First-principles data

Within HSE12, Pd2CuSn4 (R-3m) is found to have a volume of 21 Å³ per atom.
monoclinic Y6NiPdAg4 (No. 12) was studied in r²SCAN+rVV10, where its volume equals 22 Å³ per atom.
Within r²SCAN+D3(BJ), orthorhombic NaScH4 (No. 63) is found to have a volume of 11 Å³ per atom.
orthorhombic CaIrZn (No. 74) was studied in HSE06, where its volume equals 18 Å³ per atom.
trigonal Cr7Al2 (No. 164) was studied in r2SCAN, where its volume equals 12 Å³ per atom.
Pb4ZnTeSe4 (I4/m) was studied in GFN1-xTB (tight binding), where its volume equals 27 Å³ per atom.
monoclinic CdZn2Se2S (No. 9) was studied in HSE06, where its volume equals 24 Å³ per atom.
Within PET-OMat-S (machine-learned potential), hexagonal YHfPt4Al2 (No. 187) is found to have a volume of 18 Å³ per atom.
hexagonal TiSiO4 (No. 186) was studied in MACE-MPA-0 (machine-learned potential), where its volume equals 21 Å³ per atom.
monoclinic Al2S2Se (No. 9) was studied in PBEsol (remark: doubtful: two programs disagree under PBEsol), where its volume equals 23 Å³ per atom.
orthorhombic Sn5Ge4Si (No. 44) (under an applied pressure of 4 GPa) was studied in PET-OMat-S (machine-learned potential), where its volume equals 27 Å³ per atom.
Within optB88-vdW, rhombohedral SnSe2 (No. 166) is found to have a volume of 27 Å³ per atom. When SnSe2 (P-3m1) is measured, the volume is 25.64 Å³/atom (diffraction).
orthorhombic Hg2MgSe2Te (No. 71) was studied in r²SCAN+rVV10, where its volume equals 24 Å³ per atom.
Within LDA, rhombohedral HfTiNS (No. 160) is found to have a volume of 13 Å³ per atom.
Zn2AlIn3O8 (R-3m) was studied in PBEsol, where its volume equals 12 Å³ per atom.
orthorhombic BaCaSnO4 (No. 63) was studied in rigid-ion Morse (force field), where its volume equals 15 Å³ per atom.
Within PBEsol, trigonal CSi3 (No. 156) is found to have a volume of 14 Å³ per atom.
Within HSE06, orthorhombic CoCuAl2 (No. 26) is found to have a volume of 12 Å³ per atom.
trigonal Hf2SnS2Se4 (No. 156) (ε_[11-20] = +2%, uniaxial) was studied in MACE-MPA-0+D3(BJ) (machine-learned potential), where its volume equals 24 Å³ per atom.
Within PET-MAD-S 1.6 (machine-learned potential), orthorhombic Sc2Se3 (No. 70) is found to have a volume of 24 Å³ per atom.
Within OFR2, tetragonal Li2SrGeS4 (No. 121) is found to have a volume of 20 Å³ per atom. In experiments on it, the volume is 20.73 Å³/atom (293 K, diffraction).
Within MS-B86bl, orthorhombic Hf4Si3Ge (No. 25) is found to have a volume of 20 Å³ per atom.
triclinic Al2TeSBr2 (No. 2) was studied in r²SCAN+D4, where its volume equals 30 Å³ per atom.
Within r2SCAN, tetragonal LiMgLaPd2 (No. 119) is found to have a volume of 20 Å³ per atom.
Within PET-OMat-S (machine-learned potential), monoclinic Ta2Nb7 (No. 12) is found to have a volume of 18 Å³ per atom.
Within PET-OMat-S (machine-learned potential), KNa2CaH5 (Immm) is found to have a volume of 17 Å³ per atom.
Within r2SCAN, KCaBiI6 (P312) (+1.6% biaxial strain in the (0001) plane) is found to have a volume of 47 Å³ per atom.
monoclinic KMgAuSe2 (No. 13) was studied in r2SCAN, where its volume equals 28 Å³ per atom.
Within MS-PBEl, hexagonal-diamond Ge (No. 194) (+1.6% (0001) biaxial strain) is found to have a volume of 24 Å³ per atom. Experiment gives unstrained Ge (Fd-3m) a volume of 22.63 Å³/atom (diffraction).
triclinic AsSe4SF (No. 1) was studied in rVV10, where its volume equals 25 Å³ per atom.
rhombohedral AgTlSe2 (No. 166) (+2.4% (11-20) biaxial strain) was studied in r2SCAN, where its volume equals 24 Å³ per atom. In experiments on unstrained AgTlSe2 (P-31m), the volume is 28.01 Å³/atom (diffraction).
tetragonal Sr2Cr3As2O2 (No. 119) (under an applied pressure of 4 GPa) was studied in r2SCAN, where its volume equals 16 Å³ per atom.